Calculated properties

At the PBE level, Hf₂BiLiO₆ in I4̄2m shows a computed band gap of 2.26 eV. According to LDA, MnZnTe₂ in Pmmm (biaxially strained by +2.25% in the (010) plane) has a computed band gap of 0.00 eV. As measured, unstrained MnZnTe2 (alloy, F-43m) has an optical gap of 2.0 eV (UV-vis-NIR absorption edge). At the HSE06@PBE level, AlBN₂ in P3̄m1 (under an applied pressure of 1.5 GPa) shows a computed band gap of 3.27 eV. At the PBE+D3 level, Al₄Bi₂O₉ in Pbam (shear strain of +4.5% between the [001] and [010] directions) shows a computed band gap of 2.69 eV.